Calculated properties

Compound  Symmetry  System  Functional  Remark  Result  observed
Ta5NbN6  P-6  -  DFT (PBEsol)  without LO-TO splitting  highest zone-center phonon frequency 697 cm⁻¹  -
TiGe  Pnma  -  DFT-LDA  -  volume 15.2 Å³ per atom  -
ScLiZnAl  F-43m  -  SCAN  -  volume 16.0 Å³ per atom  -
Fe<sub>5</sub>Al<sub>4</sub>Si  P4/mmm  -  SevenNet-0 (machine-learned potential)  -  formation energy -0.42 eV per atom  -
ZrPd<sub>2</sub>Cu  I4/mmm  -  DFT (PBEsol)  -  lowest optical phonon at the zone centre (negative if imaginary) 140.5 cm⁻¹; resistivity from phonons at 300 K (in the basal plane) 10.08 μΩ cm; resistivity from phonons at 300 K (along c) 10.42 μΩ cm; electron-phonon coupling constant λ 0.172; electrons' mean free path at 300 K 14.23 nm  -
InPtPd<sub>2</sub>  P4/mmm  -  optB88-vdW  -  formation energy -0.39 eV per atom  -
PdPbF<sub>6</sub>  R-3m  -  MS0  -  volume 13.5 Å³ per atom  -
KTaF<sub>6</sub>  R-3  -  DFT (PBEsol)  -  lowest optical phonon at the zone centre (negative if imaginary) 20.49 cm⁻¹; mean electronic relative permittivity 1.731; long-wavelength refractive index (mean over directions) 1.316; birefringence (extraordinary less ordinary index) 0.000  -
ScGe<sub>2</sub>SbSe<sub>4</sub>S  Cm  -  r2SCAN meta-GGA  -  hole mass (harmonic mean over directions) 0.178 m_e; highest zone-centre vibration of the computed cell 272.6 cm⁻¹  -
Cr<sub>7</sub>Ir  I4/mmm  -  PET-OMat-S (machine-learned potential)  -  bulk modulus 208 GPa  -
La<sub>6</sub>BiAsO<sub>12</sub>  R-3  -  r²SCAN+D3(BJ)-ATM  doubtful: the cell and its end members may not have kept one structure  energy of mixing from La3BiO6 and La3AsO6 in the R-3 structure -19.12 meV/atom  -
TaNi4Al5  P4/mmm  -  DFT (PBEsol)  -  lowest optical phonon at the zone centre (negative if imaginary) 78.11 cm⁻¹; resistivity from phonons at 300 K (in the basal plane) 12.07 μΩ cm; resistivity from phonons at 300 K (along c) 19.07 μΩ cm; electron-phonon coupling constant λ 0.278; electrons' mean free path at 300 K 10.39 nm  -
VPt<sub>5</sub>  Cmmm  -  HSE06 hybrid DFT  -  net magnetic moment 0.17 μB per atom  -
Ag<sub>2</sub>ZnSiS<sub>4</sub>  I-42m  -  DFT (PBEsol)  -  elastic Debye temperature 276.4 K  -
CuSn<sub>2</sub>  Fm-3m  -  r2SCAN meta-GGA  -  density 7.522 g/cm³; mean distance to the nearest neighbour 2.784 Å; lattice constant a 6.429 Å; mean distance from the Cu site to its 8 nearest neighbours 2.784 Å  -
Y<sub>3</sub>AuAg<sub>2</sub>  P-3m1  -  DFT (PBEsol)  -  resistivity times mean free path, ρλ (in the basal plane) 13.20 10⁻¹⁶ Ω m²; resistivity times mean free path, ρλ (along c) 13.81 10⁻¹⁶ Ω m²; Poisson's ratio (Hill average) 0.328; longitudinal speed of sound in a polycrystal 3.908 km/s; transverse speed of sound in a polycrystal 1.980 km/s; elastic Debye temperature 233.2 K  -
Ag2ZnSiO4  Pc  -1% uniaxial strain along [001]  r²SCAN+D3(BJ)-ATM  -  volume 12.8 Å³ per atom  unstrained Ag2ZnSiO4 (Pc): volume 12.98 Å³/atom (diffraction)
PbSiGe<sub>4</sub>  Cc  -  r2SCAN meta-GGA  -  density 5.860 g/cm³; mean distance to the nearest neighbour 2.461 Å; lattice constant a 7.136 Å; lattice constant b 12.41 Å; lattice constant c 7.119 Å; β of the conventional cell 109.1 °  -
Mg4AuGa  I422  -  AM05  -  density of states within about 0.2 eV of the Fermi level 0.366 states/eV per atom  -
Cs2SnHgBr6  R-3  -  HSE06 hybrid DFT  -  mean electron effective mass 0.21 electron masses  -
MnFe<sub>2</sub>Ni<sub>3</sub>  P2/m  -  PET-OMat-S (machine-learned potential)  without LO-TO splitting  highest zone-center phonon frequency 277 cm⁻¹  -
Mo<sub>2</sub>Ru<sub>3</sub>Al<sub>2</sub>Rh  Amm2  -  HSE06 hybrid DFT  -  formation energy -0.30 eV per atom  -
CsRbLiInH<sub>6</sub>  P3m1  -  r2SCAN meta-GGA  -  volume 17.1 Å³ per atom  -
FrRbAg<sub>2</sub>Te<sub>2</sub>  P-3m1  at 1.5 GPa  HSE06 hybrid DFT  -  calculated band gap 1.34 eV  -